Computed values

According to PBEsol, orthorhombic ordered In0.25Ga0.5Al0.25As [Pmm2] (under biaxial strain of -0.8% in the (001) plane) has a strain energy Es of 0.980 meV atom⁻¹ and an avg. in-plane stress (+ = tension) of -0.826 GPa.
According to r2SCAN, tetragonal KNaLiVS4 [I-4] has a cell volume per atom of 24.0 Å3/atom.
According to r2SCAN, tetragonal Ba2Cu2CoO2Se2 [I4/mmm] (remark: doubtful) has an E_form of -1.46 eV/atom.
According to PET-OMat-S+D3(BJ) (machine-learned potential), tetragonal ordered Ti2Ni2InSb0.5P0.5 [I-4] has a min. optical phonon freq. at Γ (imag. as negative) of 103.0 1/cm.
According to HSE06, trigonal MgLaAg2Zn2 [P-3m1] has a min. optical phonon freq. at Γ (imag. as negative) of 61.29 1/cm.
According to r2SCAN, tetragonal SrScPt2Zn [I-4m2] has a lattice parameter a of 4.211 Å, a c of 11.95 Å, a density ρ of 9.216 g/cm^3 and an avg. NN distance rNN of 2.787 Å.
According to PBEsol, HfTa2 [P-6m2] has a cell volume per atom of 18.8 Å3/atom.
According to r2SCAN, orthorhombic Ca4N2Se [Cmcm] has a lattice parameter a of 3.727 Å, a b of 12.22 Å, a c of 12.12 Å, a density ρ of 3.216 g/cm^3 and an avg. NN distance rNN of 2.483 Å.
At the HISS level, NbWRu6Si4 [I4/mmm] (+0.5% uniaxial strain along [001]) shows a cell volume per atom of 12.9 Å3/atom.
At the PBEsol level, MnPd2In [Fm-3m] shows an E_form of -0.36 eV/atom.
At the PBEsol level, tetragonal Ca2CuAl7 [P4mm] shows an elastic modulus C33 of 143.0 GPa, an elastic modulus C44 of 52.72 GPa, a ν (Hill average) of 0.230, a longitudinal wave speed cL in a polycrystal of 6.698 km/s, an isotropic aggregate VS of 3.966 km/s and a Debye temperature ΘD from the average sound velocity of 485.9 K.
At the GW (G₀W₀@r2SCAN) level, cubic InMgF3 [Pm-3m] shows a computed direct gap Eg,dir of 5.374 eV.
At the r2SCAN level, MgCd5Te6 [C222] shows a min. optical phonon freq. at Γ (imag. as negative) of 35.50 1/cm.
At the PET-OMat-S (machine-learned potential) level, orthorhombic Co3Al2Ge [Cmmm] shows a compression modulus of 166 GPa.
According to r2SCAN, SrCaSb4 [P-1] has a compression modulus of 35 GPa.
At the DD-r2SCANH level, orthorhombic SrIn2O4 (strontium indate) [Pnma] (uniaxial [001] strain of +2.4%, laterally clamped) shows a computed direct gap Eg,dir of 4.391 eV. Measurements on unstrained SrIn2O4 (orthorhombic, Pnma) find a band gap of 3.8 eV (powder, UV-vis diffuse reflectance).
According to LDA, BaAl2O4 [P6322] has a cell volume per atom of 14.4 Å3/atom. When it is measured, the volume is 14.88 Å³/atom (diffraction).
According to DD-RSH-CAM, tetragonal LaAgOSe [P4/nmm] has a computed band gap Eg of 2.62 eV.
At the LDA level, NbIr3 [Pm-3m] (+3% uniaxial strain along [111]) shows a mean density of states in a window of roughly ±0.2 eV centred on EF of 0.426 states/eV per atom and a mean Fermi velocity ⟨vF⟩ of 5.856 10⁵ m/s.
At the PET-OMAD-S (machine-learned potential) level, monoclinic Cs2KAg3C6 [C2/m] shows a cell volume per atom of 27.6 Å3/atom.
According to HSE06, Ag2ZnSnS4 [I-42m] (+1.5% biaxial strain in the (001) plane) has a computed band gap Eg of 1.35 eV.
According to PBEsol+D3, tetragonal Ba2In2O5 (barium indate) [I-42m] has an E_form of -2.21 eV/atom.
At the r2SCAN level, Y3Ir2Zn [P4/mmm] (on the lattice of Y3Ir2Au) shows an intrinsic resistivity at 300 K of 17.9 μΩ·cm.
According to HSE06, Sr2AlAsO6 [Fm-3m] has an E_form of -2.51 eV/atom.